crystal  symmetry  case  experiment  method  remark  result
ordered InSe₀.₅S₀.₅  -  ultrathin sheet  -  MACE-MPA-0 (machine-learned potential)  -  mean 2D Young's modulus 51.49 N/m
Sc5AlN6  C2/m  +1% uniaxial strain along [100]  -  DFT (PBE)  -  V/N 11.2 Å³ per atom
MoPN3  Amm2  -  -  DFT (PBEsol)  -  calculated electronic band gap 0.00 eV
Al₃Ga₃N₅P  P3m1, trigonal  +0.5% uniaxial deformation along [11̄00]  -  DFT (PBE)  -  V/N 12.5 Å³ per atom
ordered W₀.₅Mo₀.₅C  Pmm2, orthorhombic  -0.8% uniaxial deformation along [010]  -  DFT (PBEsol)  -  density of states N(E) averaged over approximately E_F ± 0.2 eV 0.184 states/eV per atom; mean magnitude of the group velocity on the Fermi surface 5.174 10⁵ m/s; elastic strain energy 1.358 meV/atom; uniaxial stress (+ tensile, − compressive) -4.971 GPa
TeO3  R-3c  -4.5% biaxial strain in the (0001) plane  unstrained TeO3 (R-3c): volume = 11.27 Å³/atom (diffraction)  SevenNet-0 (machine-learned potential)  -  V/N 11.4 Å³ per atom
HfC  Fm-3m  on the lattice of TiC  -  PET-OMat-S (machine-learned potential)  without LO-TO splitting  maximum zone-center phonon frequency (no LO-TO splitting) 609 1/cm
Ir2Ni2SiGe3  Pm  at 16 GPa  -  TPSS  doubtful: the k-mesh, or the interpolation on it, may be too coarse  density of states N(E) averaged over approximately E_F ± 0.2 eV 0.342 states/eV per atom